First-principles data

According to r2SCAN meta-GGA, BeHfN₂ (#156) has a volume of 10.4 Å³ per atom.
According to r²SCAN+rVV10, KWS₃ (#2) (no spin) has a volume of 25.2 Å³ per atom.
According to r²SCAN+rVV10, Cu₂Nb₂Se₃S (#19) has a volume of 18.0 Å³ per atom.
At the r²SCANh level, Sr₃Ge₂Sb₄ (#9) shows a volume of 33.0 Å³ per atom.
According to r2SCAN meta-GGA, YNi₄Zn (#65) has a volume of 13.7 Å³ per atom.
At the r2SCAN meta-GGA level, P₂O₅ (#15) shows a volume of 9.5 Å³ per atom. In experiments on P2O5 (Pnma), the volume is 11.50 Å³/atom (233 K, diffraction).
At the HSE06+D3 level, Cs₂Mg₂AlSbTe₃ (#8) shows a volume of 34.5 Å³ per atom.
According to r2SCAN meta-GGA, NaBa₄Y₃H₆O₆ (#14) has a volume of 17.0 Å³ per atom.
According to r2SCAN meta-GGA, TcSn₁₅Ge₃₂Si₁₆ (#81) has a volume of 24.5 Å³ per atom.
According to vdW-DF3-opt2, Bi2Se3 (P63mc) has a volume of 29.1 Å³ per atom. In the lab, Bi2Se3 (R-3m) shows a volume of 28.38 Å³/atom (diffraction).
At the r2SCAN meta-GGA level, Ca7CdO8 (P4/mmm) shows a volume of 13.7 Å³ per atom.
At the r2SCAN meta-GGA level, Y₂Cr₂C₃ (#12) shows a volume of 13.8 Å³ per atom.